r2SCAN predicts that MgSi in Cmcm, No. 63 has a computed band gap E$_{g}$ of 0.00 eV.
PBE predicts that ordered AlAs$_{0.75}$Sb$_{0.25}$ in Pmm2, No. 25 (-2.4% biaxial strain in the (100) plane) (remark: doubtful) has an ε$_{s}$ of 12.1.
As measured, HfO2 (monoclinic, P21/c) at ambient pressure has a smallest direct gap of 5.61 eV (powder, 300 K, diffuse reflectance). HSE06@PBE gives m-hafnium dioxide (at 5 GPa) a computed direct gap E$_{g}$,dir of 6.117 eV.
SevenNet-l3i5 (machine-learned potential) predicts that CoSbO$_{4}$ in I$\bar{4}$m2, No. 119 (+1.6% biaxial strain in the (100) plane) has an E(ε) − E(0) of 3.617 meV per atom and a mean biaxial stress (tension positive) of 2.827 GPa.
PBEsol predicts that ordered In$_{0.5}$Al$_{0.5}$P$_{0.5}$As$_{0.5}$ in Pmm2, No. 25 (-1.5% biaxial strain in the (001) plane) has a lattice constant a of 4.007 Å, a lattice parameter b of 4.033 Å, a length of lattice vector c of 5.865 Å, a density of 4.339 g/cm3, a mean nearest-neighbor separation of 2.439 Å and a shortest P–X distance (X in the first shell) of 2.388 Å.
LDA gives ordered Si$_{0.5}$Ge$_{0.5}$ in P3m1, No. 156 (-0.5% uniaxial strain along [1-100]) a computed direct gap E$_{g}$,dir of 0.434 eV.
PBE gives Co2SiO4 in Fd-3m (+1% uniaxial strain along [001]) a total magnetic moment per atom of 0.86 μ_B/atom.
HSE06 predicts that Ag2ScAlO4 in P-3m1 has a computed direct gap E$_{g}$,dir of 3.796 eV.
LDA predicts that HfZrCN in Cm, No. 8 has a shortest C–X distance (X in the first shell) of 2.244 Å and a maximum distance from C to its first-shell neighbors of 2.283 Å.
Measurements on Bi (R-3m) find a highest zone-centre phonon of 98 cm⁻¹ (rhombohedral (A7), Raman). PET-MAD-S 1.6 (machine-learned potential) gives rhombohedral Bi in R-3m (remark: without LO-TO splitting) a maximum zone-center phonon frequency (no LO-TO splitting) of 109 cm-1.
PBEsol gives Fe$_{7}$Ni in P$\bar{6}$m2, No. 187 (-1% uniaxial strain along [0001]) an electronic density of states near the Fermi level (within about 0.2 eV) of 1.235 states/eV per atom, a spin polarisation in the vicinity of the Fermi level of -4.63 %, a maximum local spin moment of 0.874 Bohr magnetons, an E(ε) − E(0) of 1.525 meV per atom and a σ$_{uniaxial}$ (tensile > 0) of -4.635 GPa.
r2SCAN gives lead zirconium oxide in Amm2, No. 38 (+1.6% biaxial strain in the (001) plane, other dimensions held) an orientationally averaged effective hole mass (harmonic average) of 0.650 m0 and a mean biaxial stress (tension positive) of 5.244 GPa.
As measured, Sn (I41/amd) has a volume of 27.06 Å³/atom (298 K, diffraction). PBEsol predicts that beta-tin in I4$_{1}$/amd, No. 141 has a V/N of 26.7 Å³/atom.
LDA predicts that CuAl$_{4}$ in C2/m, No. 12 (at 10 GPa) has a lattice constant a of 8.885 Å, a lattice parameter b of 2.687 Å, a length of lattice vector c of 6.609 Å, a density of 4.219 g/cm3, a mean nearest-neighbor separation of 2.570 Å and an average distance from the Cu site to its 12 nearest neighbors of 2.632 Å.
SevenNet-0 (machine-learned potential) gives CaZn$_{2}$O$_{3}$ in P3m1, No. 156 an enthalpy of formation of -1.86 eV atom⁻¹.
LDA gives AlB4N4P in Cm an electron effective mass of 0.48 m0.
SevenNet-0 (machine-learned potential) gives fcc indium an elastic stiffness constant C$_{11}$ of 31.98 GPa, an elastic stiffness constant C$_{12}$ of 29.36 GPa and an elastic stiffness constant C$_{44}$ of -0.27 GPa.
PBEsol predicts that AuAsF$_{4}$ in Cmmm, No. 65 has a computed direct gap E$_{g}$,dir of 0.972 eV.
rev-vdW-DF2 gives rosiaite-type lead metaantimonate (+1.6% biaxial strain in the (10-10) plane) an orientationally averaged effective hole mass (harmonic average) of 0.709 m0, an E(ε) − E(0) of 3.496 meV per atom and a mean biaxial stress (tension positive) of 2.212 GPa.
PBEsol predicts that iron disilicide in P6/mmm, No. 191 (remark: doubtful) has an electronic density of states near the Fermi level (within about 0.2 eV) of 0.972 states/eV per atom, a mean Fermi velocity ⟨v$_{F}$⟩ of 2.842 10⁵ m/s and a ΔE relative to P4/mmm of 758.7 meV per atom.
PBEsol predicts that GeTiO$_{4}$ in P$\bar{3}$m1, No. 164 (P-3m1 order with 25% unlike pairs) has a density of 2.271 g/cm3 and a mean nearest-neighbor separation of 1.758 Å.
r2SCAN predicts that Pt$_{3}$PdGeSi$_{3}$ in Pm, No. 6 (+1.5% biaxial strain in the (100) plane) has a lattice constant a of 5.571 Å, a lattice parameter b of 3.654 Å, a length of lattice vector c of 6.134 Å, a density of 11.28 g/cm3, a mean nearest-neighbor separation of 2.435 Å and a shortest Si–X distance (X in the first shell) of 2.404 Å.
r2SCAN gives TiMo3N4 in P2/m (-0.8% biaxial strain in the (001) plane) a computed band gap E$_{g}$ of 0.00 eV.
PBEsol predicts that barium monosilicide in Cmcm, No. 63 (at 0.5 GPa) has a lowest zone-centre optic mode frequency (negative when imaginary) of 75.62 cm-1.
PBE gives GeSn$_{2}$N$_{4}$ in Pm, No. 6 a lattice constant a of 8.576 Å, a lattice parameter b of 3.342 Å, a length of lattice vector c of 8.618 Å, a density of 5.632 g/cm3, a mean nearest-neighbor separation of 1.956 Å and a conventional unit cell angle β of 119.1 degrees.
PBEsol predicts that Mo$_{3}$NbS$_{8}$ in P$\bar{6}$m2, No. 187 (remark: doubtful) has an electronic density of states near the Fermi level (within about 0.4 eV) of 0.187 states/eV per atom.
optB88-vdW gives Cs2AgSbBr6 in P4/mmm (P4/mmm order with 33% unlike pairs) (remark: doubtful: it includes the strain energy of another functional's geometry) an E − E(Fm$\bar{3}$m ordering) of 51.09 meV per atom.
LDA predicts that titanium diselenide in P$\bar{3}$m1, No. 164 (on the lattice of HfSe2) (remark: doubtful) has an electronic density of states near the Fermi level (within about 0.2 eV) of 0.292 states/eV per atom.
LDA gives Fe$_{2}$PtPd in Cmmm, No. 65 (on the lattice of Fe2PtNi) a total magnetic moment per atom of 1.53 μ_B/atom.
Experiment gives GeS2 (I-42d) a volume of 22.88 Å³/atom (diffraction). PBEsol gives germanium(IV) sulfide in P4$_{2}$/mnm, No. 136 a V/N of 19.5 Å³/atom.
PET-OMat-S (machine-learned potential) predicts that cubic BZO (+1% uniaxial strain along [111], other dimensions held) has an E(ε) − E(0) of 1.257 meV per atom and a σ$_{uniaxial}$ (tensile > 0) of 2.586 GPa.
HSE06@PBE gives a sheet of MoSSe (+6% biaxial strain in its plane) a computed band gap E$_{g}$ of 0.89 eV.